DFT results

WMoO₄ [Cm, #8], 2D sheet, layer count 1
functional: LDA
ionization energy: 6.89 eV

Al₄SbPAs₂ [Pm, #6]
functional: GFN1-xTB (tight binding)
highest zone-centre vibration of the computed cell: 407.8 cm⁻¹

Ge₃Si [P-1, #2]
functional: PBEsol
calculated widest gap near the Fermi level: 0.329 eV
calculated gap between filled and empty levels: 0.329 eV

ScN, thin film exposing the (001) face, thickness: approx. 11 Å
functional: revPBE
remark: doubtful
work function: 3.40 eV

InGaN2 [Pmn21]
functional: LDA
bulk modulus: 168 GPa

In₃Ga₂P₄As [R3m, #160]
functional: SevenNet-l3i5 (machine-learned potential)
lowest optical phonon at the zone centre (negative if imaginary): 46.43 cm⁻¹

HfNbO₄ [P-4m2, #115], neutral Nb vacancy, relative to the pure elements, supercell of 24 atoms
functional: LDA
remark: doubtful: it includes the strain energy of another functional's geometry
defect formation energy: 3.10 eV

romarchite (SnO), 2D sheet, 2-layer-thick film
functional: optB86b-vdW
electron affinity: 3.63 eV
measured: SnO (P4/nmm): electron affinity 3.8 eV (printed film about 4 nm thick, UPS)

Pd₂Si [P31m, #157], neutral Pd on the Si site (site 2 of 2), 27-atom supercell
functional: LDA
density of states within about 0.4 eV of the Fermi level: 0.389 states/eV per atom

Al₃InAsSb₃ [R3m, #160], (11-20)-oriented surface, slab thickness = 4.3 Å
functional: PBEsol
surface energy: 0.72 J/m2

BaZrO3 [I4/mcm], neutral Zr vacancy, 30-atom cell
functional: optB88-vdW
net spin moment of the cell: 3.993 μB
largest spin moment on one atom: 0.423 μB

BeZn₃O₄ [Cm, #8]
functional: AM05
remark: doubtful: it includes the strain energy of another functional's geometry
energy of formation: -1.76 eV/atom

L12 HfIr₃
functional: PET-MAD-S 1.6 (machine-learned potential)
volume: 15.4 Å³/atom
measured: volume 15.13 Å³/atom (diffraction)

In₂Ga₃BAl₂P₈ [Pm, #6]
functional: r2SCAN
hole mass (harmonic mean over directions): 0.268 m_e
energy of mixing from InGa2AlP4 and InB2AlP4 in the Amm2 structure: 21.27 meV/atom

TaWO4 [Cmmm]
functional: PBE
volume: 11.7 Å³/atom

InBAlAs3 [Imm2], (100) surface, 9.6 Å film
functional: r2SCAN
work function: 4.65 eV

Ta₂NbCN₂ [Amm2, #38], (0 1 0)-oriented surface, slab thickness = 4.6 Å
functional: PBE
surface energy: 3.17 J/m2

Mo₄S₄SeTe₃ [P3m1, #156], vanadium substituting for Mo (next to 6 S), 25% V substitution
functional: PBE+D3(BJ)
remark: doubtful: the moment doesn't fit the electron count, so bands are partly filled on this k-mesh
net spin moment of the cell: 0.690 μB
largest spin moment on one atom: 0.699 μB

SnSi₄C₅ [R3m, #160], Ge substituting for Sn, 1 out of 4
functional: PBE
remark: doubtful
substitution energy: -1.83 eV

Mg₂SiGeO₆ [Cm, #8]
functional: PBEsol
energy of formation: -2.43 eV/atom

bcc Nb, (1 1 1)-oriented surface, slab thickness = 3.8 Å
functional: PBEsol
work function: 3.92 eV
measured: work function 4.37 eV (single crystal, (111) face, recommended from several methods)

Pt₃PdGeSi₃ [Pm, #6]
functional: PBEsol
density of states within about 0.4 eV of the Fermi level: 0.268 states/eV per atom

InGaSe2 [R3m], sheet, 3 layers
functional: SCAN
calculated band gap: 0.99 eV

Zr₃VC₄ [Pm-3m, #221]
functional: r2SCAN
density of states within about 0.4 eV of the Fermi level: 0.354 states/eV per atom